DFT results

Task: estimate the r2SCAN+rVV10 result for NaP5 in No. 11.
Answer: volume 21.5 Å³ per atom

Q: What does HSE06 give for GeSi2N4 in No. 11?
A: The volume is 11.0 Å³ per atom.

Task: estimate the r²SCAN result for LiGaGe6Te2 in No. 156.
Answer: volume 25.3 Å³ per atom

Q: What does r²SCAN give for KNb2B2O2 in No. 166?
A: The volume is 11.3 Å³ per atom.

Q: What does r²SCAN give for CsLiMoO4 in No. 216?
A: The volume is 21.3 Å³ per atom.

Task: estimate the r²SCAN result for NaYTiO4 in No. 62.
Answer: volume 11.6 Å³ per atom

Task: estimate the r²SCAN result for LiAu2Zn in Fm-3m.
Answer: volume 15.1 Å³ per atom

Task: estimate the r2SCAN+rVV10 result for SrTeBr in No. 129.
Answer: volume 31.7 Å³ per atom

Task: estimate the r2SCAN+rVV10 result for BaPdSbF in No. 129.
Answer: volume 23.1 Å³ per atom

Task: estimate the r²SCAN result for Ba2AlTaO6 in No. 225.
Answer: volume 12.7 Å³ per atom

Q: What does r²SCAN give for scheelite-type NaTcO4 in I41/a?
A: The volume is 13.7 Å³ per atom.

When KBr (Fm-3m) is measured, the volume is 35.69 Å³/atom (diffraction).
Task: estimate the optB86b-vdW result for rock-salt KBr.
Answer: volume 35.3 Å³ per atom

Task: estimate the HSE06 result for NaIn(CO3)2 in No. 13.
Answer: volume 11.8 Å³ per atom

Task: estimate the r²SCAN result for BaGaGeH in No. 156.
Answer: volume 21.3 Å³ per atom

Task: estimate the PBEsol result for Hf2ReRh in No. 225.
Answer: volume 16.9 Å³ per atom

Q: What does r²SCAN give for Ru3OsB8 in No. 25?
A: The volume is 9.0 Å³ per atom.